First-principles data

- trigonal In3PAs2 (space group P3m1), ε_[0001] = -2%, uniaxial: PET-OMat-S (machine-learned potential) lowest zone-centre optic mode frequency (negative when imaginary) 37.82 cm⁻¹
- antiperovskite Cr3GaN (space group Pm-3m), -3.6% biaxial strain in the (001) plane, other dimensions held: PBE lowest zone-centre optic mode frequency (negative when imaginary) 106.6 cm⁻¹
- tetragonal AgHf2 (space group I4/mmm), under biaxial strain of -1.5% in the (001) plane: AM05 electronic density of states near the Fermi level (within about 0.2 eV) 0.446 states/eV per atom, average electron speed at the Fermi level 4.750 10⁵ m/s, total energy per atom referenced to zero strain 4.121 meV/atom, average in-plane stress (tensile positive) -2.195 GPa
- y-Y2Si2O7, ε_[100] = +2%, uniaxial: PBEsol a 5.134 Å, lattice parameter b 7.971 Å, cell parameter along the c axis 7.309 Å, ρ_calc 4.069 g/cm3, mean nearest-neighbour (NN) spacing 1.731 Å, shortest bond length from O to its first coordination sphere 1.616 Å [experiment: Y2Si2O7 (P21/m): a = 5.036, b = 8.065, c = 7.327 Å (single crystal, single-crystal X-ray diffraction, on the paper's own axes); unstrained Y2Si2O7 (phase not stated): density 4.06 g/cm³]